Simulation summary

PET-OMat-S (machine-learned potential) run on intermetallic Zr₈Cr (space group I4/mmm) (remark: without LO-TO splitting) finished: ω_max(Γ) = 180 cm⁻¹
LAK run on Sc3RuIr2Al3 (space group P-62m), -3.6% uniaxial strain along [0001], other dimensions held finished: mean density of states in a window of roughly ±0.2 eV centred on EF = 0.725 states/eV per atom
HSE06 hybrid DFT run on intermetallic ZnNi₅ (space group Cmmm), +1.5% [100] uniaxial strain finished: magnetic moment = 0.57 Bohr magnetons per atom
DFT (PBEsol) run on TaVIr2 (space group I4mm) finished: atomic volume = 14.6 Å³/atom
DFT-LDA run on AgAl2Se4 (space group P-42m), on the lattice of AgAl2Te4 finished: elastic stiffness constant C33 = 25.17 GPa, elastic stiffness constant C44 = 16.38 GPa, Poisson's ratio from the Hill-averaged bulk and shear moduli = 0.131, polycrystalline P-wave velocity = 2.903 km/s, polycrystalline transverse sound velocity = 1.893 km/s, ΘD (elastic) = 198.8 K
HSE06 hybrid DFT run on moly disulfide (MoS₂) (space group P4₂/mnm) finished: calculated VBM–CBM gap = 0.00 eV
rev-vdW-DF2 run on Bi7 Sb1 Se12 (space group Pm) finished: conduction-band effective mass = 0.22 mₑ
SevenNet-0 (machine-learned potential) run on Na4CdAs2 (space group R-3m), +2.4% biaxial strain in the (0001) plane, other dimensions held finished: energy relative to the unstrained structure = 3.774 meV/atom, average in-plane stress (σxx + σyy)/2 (tensile > 0) = 0.824 GPa
r2SCAN meta-GGA run on intermetallic IrRh₅Al₈ (space group P2/m), (001) plane strained biaxially by +1.5% finished: d_max from Al to its first coordination shell = 3.112 angstrom, lattice strain perpendicular to the (001) planes = -1.233 %
DFT (PBEsol) run on TiInF₆ (titanium indium fluoride) (space group R3̄m) finished: lowest zone-center optical phonon frequency (negative if imaginary) = -102.6 cm⁻¹
DFT (PBEsol) run on Zn₂Fe₃Ge (zinc iron germanide) (space group R3̄m), FM configuration finished: magnetic moment = 0.96 Bohr magnetons per atom
r2SCAN meta-GGA run on aluminium antimonide (AlSb) (space group R3̄m) finished: atomic volume = 22.6 Å³/atom [experiment: AlSb (F-43m): volume 28.86 Å³/atom (diffraction)]
PET-MAD-S 1.6+D3(BJ) (machine-learned potential) run on Li7TaO6 (space group R3) finished: atomic volume = 9.0 Å³/atom
HSE06+D3 run on F6 N1 O2 Sb1 (space group Cmmm), P = 4 GPa finished: lattice parameter a = 6.727 angstrom, c lattice constant = 5.488 angstrom, crystal density = 3.888 g/cm³, mean distance to the closest neighbouring atom = 1.656 angstrom, minimum first-shell distance around Sb = 1.878 angstrom, d_max from Sb to its first coordination shell = 1.892 angstrom [experiment: F6 N1 O2 Sb1 (Cmmm): a = 6.812, b = 7.352, c = 5.566 Å (150 K, X-ray diffraction, on the paper's own axes)]
RPA@r²SCAN run on scandium diboride (ScB₂) (space group Cmcm) (remark: doubtful: it includes the strain energy of another functional's geometry) finished: formation enthalpy = -0.36 eV atom⁻¹ [experiment: ScB2 (P6/mmm): formation enthalpy -63.3 kcal/mol, or -0.915 eV/atom (298 K)]
MS0 run on Ru5Pt2Si2Ge2 (space group P3m1) finished: mean density of states in a window of roughly ±0.4 eV centred on EF = 0.667 states/eV per atom